Q: What does HSE06@PBE give for tetragonal SrC2?
A: The theoretical smallest direct gap is 3.760 eV.

Task: estimate the AM05 result for Cd2SSe (P-4m2) (+1% uniaxial strain along [001]).
Answer: volume 26.6 Å³/atom

Q: What does DFT-PBEsol give for BeZnSeTe (No. 160) (-3% equibiaxial strain in (0001))?
A: The transverse speed of sound in a polycrystal is 2.545 km/s and the elastic Debye temperature is 305.7 K.

Task: estimate the PET-MAD-S 1.6+D3(BJ) (machine-learned potential) result for half-Heusler TiPdSn (No. 216).
Answer: volume 19.3 Å³/atom

Task: estimate the DFT-r2SCAN result for intermetallic NbPt (No. 194) (lattice fixed to that of NbCu).
Answer: density of states within about 0.2 eV of the Fermi level 0.878 states/eV per atom, mean Fermi velocity 3.885 10⁵ m/s, Drude plasma energy (mean over directions) 5.298 eV, Drude plasma energy (in the basal plane) 5.095 eV, Drude plasma energy (along c) 5.683 eV and resistivity times mean free path, ρλ (mean over directions) 8.514 10⁻¹⁶ Ω m²

In experiments on unstrained CdTe (F-43m), the electron mobility is 1000 cm²/(V s) (298 K) and the hole mobility is 100 cm²/(V s) (maximum value).
Q: What does PBEsol on HSE06 bands+SOC give for sphalerite-type CdTe (-1% equibiaxial strain in (001))?
A: The electron mobility at 300 K (mean over directions) is 1320 cm²/(V s), the electron mobility at 300 K (in the strained plane, on average) is 1325 cm²/(V s), the electron mobility at 300 K (normal to the strained plane) is 1311 cm²/(V s), the hole mobility at 300 K (mean over directions) is 119.4 cm²/(V s), the hole mobility at 300 K (in the strained plane, on average) is 127.7 cm²/(V s) and the hole mobility at 300 K (normal to the strained plane) is 102.7 cm²/(V s).

Q: What does DFT-PBEsol give for L21 NbRu2Al?
A: The density of states within about 0.2 eV of the Fermi level is 0.082 states/eV per atom, the shear modulus (Hill average) is 126.1 GPa, the Young's modulus (Hill average) is 324.0 GPa, the elastic constant C11 is 431.7 GPa, the elastic constant C12 is 160.2 GPa and the elastic constant C44 is 120.0 GPa.

Q: What does DFT-PBE give for TiIn3N4 (titanium indium nitride) (No. 221) (remark: doubtful: it includes the strain energy of another functional's geometry)?
A: The energy of formation is 0.06 eV/atom.

Q: What does HSE06@PBE give for vacancy-ordered double perovskite Cs2HfI6?
A: The theoretical band gap is 3.29 eV.

Experiment gives ZnTe (zincblende, F-43m) at ambient pressure a hole mass of 0.65 m_e (300 K).
Task: estimate the DFT (LDA) result for zinc-blende ZnTe (P = 2 GPa).
Answer: hole mass (harmonic mean over directions) 0.193 m_e

Task: estimate the DFT-PBEsol result for zinc-blende BAs (under biaxial strain of +3% in the (001) plane, other dimensions fixed).
Answer: mean electron mass 0.30 m_e

Q: What does DFT-PBEsol give for CdZnSe2 (P-4m2) (-1% uniaxial strain along [001])?
A: The lattice constant a is 4.140 Å, the lattice constant c is 5.856 Å, the density is 5.554 g/cm³, the mean distance to the nearest neighbour is 2.498 Å, the shortest distance from Zn to its first shell of neighbours is 2.458 Å and the longest distance from Zn to its first shell of neighbours is 2.458 Å.

Q: What does HSE06@PBE give for KO3Br (No. 160)?
A: The theoretical smallest direct gap is 5.009 eV.

Task: estimate the DFT-r2SCAN result for intermetallic NaAg2 (No. 227) (under biaxial strain of +1.5% in the (001) plane, other dimensions fixed).
Answer: resistivity times mean free path, ρλ (along c) 13.83 10⁻¹⁶ Ω m²

Q: What does DFT-PBEsol give for CuAu-ordered InGaP2 (No. 115) (-1.5% equibiaxial strain in (001))?
A: The bulk modulus is 81 GPa.

Q: What does PET-OMAD-S (machine-learned potential) give for Li2CuGe (lithium copper germanide) (No. 216)?
A: The shear modulus (Hill average) is 40.20 GPa, the Young's modulus (Hill average) is 99.97 GPa, the elastic constant C11 is 89.04 GPa, the elastic constant C12 is 52.87 GPa, the elastic constant C44 is 68.06 GPa and the Poisson's ratio (Hill average) is 0.243.

Task: estimate the TPSS result for α-NaFeO2-type NaInO2 (lattice fixed to that of CuInO2) (remark: doubtful).
Answer: hole mass (harmonic mean over directions) 1.697 m_e

Q: What does AM05 give for Ba2CuO2Cl (No. 166) (ε_[0001] = +1.5%, uniaxial)?
A: The lowest optical phonon at the zone centre (negative if imaginary) is 44.12 cm⁻¹.

Q: What does DFT-PBEsol give for Li2CaPbO4 (lithium calcium lead oxide) (No. 121) (remark: without LO-TO splitting)?
A: The top optical phonon is 535 cm-1.

Q: What does PET-OMat-S (machine-learned potential) give for Zr3HfN4 (zirconium hafnium nitride) (No. 65)?
A: The volume is 12.0 Å³/atom.

Measurements on NaBr (Fm-3m) at ambient pressure find a band gap of 7.1 eV.
Task: estimate the DFT-PBEsol result for rock-salt NaBr (P = 1 GPa).
Answer: theoretical band gap 4.20 eV

Task: estimate the DFT (LDA) result for ZrTaNb2N4 (zirconium tantalum niobium nitride) (No. 187) (remark: doubtful: it includes the strain energy of another functional's geometry).
Answer: energy of formation -1.68 eV/atom

Q: What does PET-OMAD-S (machine-learned potential) give for Ga3NP2 (No. 156)?
A: The energy of formation is -0.26 eV/atom.

Experiment gives BP (F-43m) a smallest direct gap of 4.25 eV (film, photo- and electroreflectance).
Task: estimate the DFT-r2SCAN result for cubic BP (+3% equibiaxial strain in (001)).
Answer: theoretical smallest direct gap 3.143 eV